Computed values

Task: estimate the rev-vdW-DF2 result for trigonal As2Sn2Te5 (space group P-3m1) (-1.5% biaxial strain in the (0001) plane, other dimensions held).
Answer: computed direct gap Eg,dir 0.153 eV

Q: What does DFT-LDA give for CeIrAl4Si2 (space group P4/mmm)?
A: The degree of spin polarisation around EF is 14.72 % and the maximum atom-resolved spin moment is 0.096 μB.
In the lab, CeIrAl4Si2 (P4/mmm) shows an ordered moment of 1.41 μB (tetragonal KCu4S3 type, for Ce, 3.2 K, neutron powder diffraction).

Q: What does r2SCAN meta-GGA give for L12 GeNi3 (at 9 GPa)?
A: The average volume per atom is 10.6 Å³/atom.

Task: estimate the HSE06@PBE result for GeSiO4 (space group P-421m) (-1.6% biaxial strain in the (100) plane).
Answer: computed electronic band gap 5.32 eV

Q: What does r2SCAN meta-GGA give for orthorhombic CoGe8Pt (space group C222)?
A: The E_f is 0.05 eV/atom.

Q: What does DFT (PBEsol) give for rhombohedral Ca3Cu7MgZn (space group R-3m) (R-3m order with 0% unlike pairs)?
A: The E_f is -0.10 eV/atom.

Q: What does LAK give for tetragonal Cs2I5Sc (space group P4/mmm) (-1.5% uniaxial strain along [001])?
A: The computed direct gap Eg,dir is 2.299 eV.

Q: What does r2SCAN meta-GGA give for CaNiSi2 (space group Cmcm)?
A: The average volume per atom is 16.7 Å³/atom.

Task: estimate the BEEF-vdW result for trigonal Cd5HgS4Te2 (space group P3m1).
Answer: E_f -0.49 eV/atom

Q: What does rVV10 give for trigonal Pt2Se3Te3Zr (space group P3m1)?
A: The minimum optical phonon frequency ω_min at the Γ point (imaginary modes negative) is 25.26 cm-1.

Task: estimate the HSE06 hybrid DFT result for RuCuCo2Al4 (space group I4/mmm).
Answer: computed electronic band gap 0.00 eV

Task: estimate the r2SCAN+rVV10 result for monoclinic C7H8Te (space group P21).
Answer: CBM effective mass 1.56 mₑ

Q: What does DFT-LDA give for tetragonal Cl2I2K2Mg (space group I4/mmm)?
A: The static k value is 7.4.

Task: estimate the r2SCAN0 result for rhombohedral Ga2GeMgO6 (space group R3) (on the lattice of MgGa2SnO6).
Answer: computed direct gap Eg,dir 5.431 eV and median energy of optical excitations 12.57 eV

Q: What does r2SCAN+D3(BJ) give for TiTa2WS8 (space group P2/m)?
A: The density is 6.224 g/cm³, the average distance from each atom to its closest neighbor is 2.430 angstrom, the unit-cell parameter a is 5.787 angstrom, the cell length b is 3.339 angstrom, the lattice constant c is 11.74 angstrom and the interaxial angle β in the conventional cell is 90.06 degrees.

Task: estimate the DFT-LDA result for triclinic C18H10Cl2O2S2 (space group P-1) (-3.6% uniaxial strain along [100]).
Answer: hole conductivity effective mass (directional harmonic mean) 6.894 mₑ

Q: What does DD-RSH-CAM give for K2NiF4-type Ca2GeO4 (space group I4/mmm) (+1.5% biaxial strain in the (100) plane)?
A: The computed direct gap Eg,dir is 6.839 eV and the median energy of optical excitations is 12.72 eV.

Q: What does optB88-vdW give for 1T-NbSe2 (space group P-3m1) (+2.4% uniaxial strain along [1-100])?
A: The density of states N(E) averaged over approximately EF ± 0.2 eV is 0.654 states/eV per atom and the Fermi-surface average of vF is 4.141 10⁵ m/s.

Q: What does r2SCAN+D3(BJ) give for monoclinic PtS4Zr (space group P2/m) (+0.5% uniaxial strain along [001])?
A: The strain energy is 0.145 meV atom⁻¹ and the uniaxial stress σ (positive in tension) is 0.452 GPa.

Task: estimate the r2SCAN meta-GGA result for tetragonal Al5RhZr (space group P4/mmm).
Answer: elastic constant C33 251.7 GPa, elastic constant C44 76.56 GPa, Poisson's ratio (Voigt–Reuss–Hill average) 0.233, longitudinal wave velocity of the polycrystalline aggregate 7.045 km s⁻¹, transverse wave speed cT in a polycrystalline solid 4.159 km s⁻¹ and θD from elastic constants 535.5 K

Task: estimate the DFT (PBEsol) result for monoclinic Co3Ru2Si5 (space group C2/m).
Answer: density of states N(E) averaged over approximately EF ± 0.2 eV 0.303 states/eV per atom

Task: estimate the LC-ωPBE result for cubic GeMg2Se4 (space group Fd-3m) (-0.75% biaxial strain in the (001) plane).
Answer: average volume per atom 21.8 Å³/atom

Q: What does BEEF-vdW give for orthorhombic RhSSb (space group Pmn21)?
A: The minimum optical phonon frequency ω_min at the Γ point (imaginary modes negative) is 95.72 cm-1.

Q: What does DFT (PBEsol) give for tetragonal MnTi4 (space group I4/m)?
A: The average volume per atom is 15.1 Å³/atom.

Q: What does r2SCAN meta-GGA give for orthorhombic PtS4Sn (space group Imma) (on the lattice of SnPtSe4)?
A: The CBM effective mass is 0.55 mₑ.

Task: estimate the r2SCAN meta-GGA result for cubic O3Pb4S (space group P-43m).
Answer: density of states N(E) averaged over approximately EF ± 0.2 eV 0.155 states/eV per atom

Q: What does PET-OMat-S (machine-learned potential) give for monoclinic Ge2PbSeTe2 (space group Cm)?
A: The arithmetic mean of the Voigt and Reuss shear moduli is 14.95 GPa, the isotropic Young's modulus in the Voigt–Reuss–Hill (VRH) scheme is 38.56 GPa, the Poisson's ratio (Voigt–Reuss–Hill average) is 0.290, the longitudinal wave velocity of the polycrystalline aggregate is 2.809 km s⁻¹, the transverse wave speed cT in a polycrystalline solid is 1.529 km s⁻¹ and the θD from elastic constants is 163.9 K.

Q: What does DFT (PBEsol) give for rhombohedral BC3Ga4V8 (space group R3m) (+1.6% biaxial strain in the (0001) plane)?
A: The average volume per atom is 12.0 Å³/atom.

Task: estimate the PET-OMat-S (machine-learned potential) result for EuAg2Si2 (space group I4/mmm) (-0.8% biaxial strain in the (110) plane).
Answer: average volume per atom 19.5 Å³/atom
As measured, unstrained EuAg2Si2 (I4/mmm) has a volume of 19.37 Å³/atom (diffraction).

Task: estimate the DFT (PBEsol) result for monoclinic CuGaY (space group C2/m) (on the lattice of YAgGa).
Answer: bulk modulus B0 54 GPa

Task: estimate the BEEF-vdW result for tetragonal Ga2IrMn2Ni3 (space group P-4m2).
Answer: magnetic moment 1.04 μB/atom

Q: What does revTPSS give for monoclinic In2S2ScSi (space group C2/c)?
A: The density of states N(E) averaged over approximately EF ± 0.4 eV is 0.258 states/eV per atom.